First-principles data

formula & space group & case & method & remark & result & measured \\
\hline
tetragonal CaTi₂Sn₂ & P4/nmm & - & DFT (PBEsol) & doubtful & magnetic moment 0.38 μB per atom & - \\
rhombohedral Ga₂Al₂N₃As & R3m & - & SCAN & doubtful: it includes the strain energy of another functional's geometry & ΔE_f -0.70 eV atom⁻¹ & - \\
monoclinic Ga₂NbSbO₈ & Cm & lattice fixed to that of Al₂NbSbO₈ & DFT (r2SCAN) & doubtful & harmonic mean of the directional hole effective masses 5.991 m_0 & - \\
CdS & P63mc & +1.5% uniaxial strain along [0001] & DFT (PBEsol) & - & theoretical E_g^dir 0.976 eV & unstrained CdS (sphalerite, F-43m): band gap = 2.42 eV (298 K) \\
TiSe₂ & - & sheet, in-plane strain: -1.5%, biaxial & GFN1-xTB (tight binding) & - & electronic DOS in a window of about ±0.2 eV centered on the Fermi energy 0.549 states/eV per atom; energy difference ΔE with respect to the unstrained lattice 1.575 meV/atom; mean in-plane 2D stress (positive = tensile) -0.547 N/m & - \\
orthorhombic BaSrTi₂O₆ & Amm2 & - & DFT (PBEsol) & - & longest Ti bond length in the first coordination shell 2.079 angstrom & - \\
CuGaO2 & R3m & -1.5% biaxial strain in the (0001) plane & MACE-MPA-0 (machine-learned potential) & - & volume per atom 12.5 A^3/atom & unstrained CuGaO2 (R-3m): volume = 11.32 Å³/atom (diffraction) \\
cubic CuIn₃ & Pm-3m & - & DFT (r2SCAN) & doubtful: it includes the strain energy of another functional's geometry & ΔE_f 0.18 eV atom⁻¹ & - \\
cubic Co₂SiO₄ & Fd-3m & +3% biaxial strain in (001), no Poisson relaxation & DFT (LDA) & doubtful: the average over energy may be far from the value at the Fermi level itself, and can even change the other way & electronic DOS in a window of about ±0.4 eV centered on the Fermi energy 0.617 states/eV per atom & - \\
CdI2-type MgBr₂ & - & - & PBEsol+D3 & - & Voigt–Reuss–Hill shear modulus 15.51 GPa; VRH-averaged elastic modulus E 38.87 GPa; elastic stiffness coefficient c11 68.00 GPa; elastic stiffness coefficient c12 18.74 GPa; elastic stiffness coefficient c13 11.28 GPa & - \\
Se & Pmc21 & at 4 GPa & DFT (PBEsol) & - & volume per atom 20.7 A^3/atom & Se (P21/c) at ambient pressure: volume = 28.47 Å³/atom (173 K, diffraction) \\
monoclinic InAlGa₂As₄ & Cm & - & DFT (PBE) & - & theoretical density 4.804 g/cc; mean distance to the closest neighbouring atom 2.507 angstrom; lattice parameter a 15.36 angstrom; b-axis lattice constant 4.126 angstrom; unit-cell parameter c 7.157 angstrom; β (conventional cell) 117.7 ° & - \\